Calculated properties

| Compound | Space group | experimental value | Theory | Volume [Å³ per atom] |
|---|---|---|---|---|
| SnSi5 | No. 38 | - | PBE | 22.6 |
| ordered Cd0.5Zn0.5ClBr | No. 8 | - | PBE+D3(BJ) | 25.3 |
| L11 NiCu | No. 166 | - | PBE | 11.3 |
| W | Im-3m | volume = 15.85 Å³/atom (298 K, diffraction) | PBE | 16.2 |
| orthorhombic tridymite (silicon(IV) oxide) | No. 20 | volume = 15.08 Å³/atom (diffraction) | PBE | 15.7 |
| ordered In0.8Ga0.2Sb0.6P0.4 | No. 44 | - | PET-OMAD-S (machine-learned potential) | 29.2 |
| MgZrTiO5 | Amm2 | - | r2SCAN | 12.4 |
| BiSbSeS2 | No. 160 | - | PBE+D3(BJ) | 25.4 |
| In6AsP2Sb3 | No. 157 | - | MACE-MPA-0 (machine-learned potential) | 31.6 |
| ordered Hf0.5Zr0.5C | No. 123 | - | PET-OMAD-S (machine-learned potential) | 12.5 |
| zinc-blende indium monoantimonide | No. 216 | volume = 34.12 Å³/atom (diffraction) | PBEsol | 34.4 |
| AlBPN | No. 24 | - | LDA | 10.9 |
| 2H-CuScO2 | P63/mmc | volume = 12.79 Å³/atom (250 K, diffraction) | SevenNet-l3i5+D3(BJ) (machine-learned potential) | 12.7 |
| LuNi2B2C (lutetium nickel borocarbide) | No. 139 | - | LDA | 10.0 |
| Fe2Pt8CoNi5 | No. 121 | - | EAM (force field) | 12.8 |
| ordered Zr0.2Ti0.8N | No. 71 | - | SevenNet-l3i5 (machine-learned potential) | 10.2 |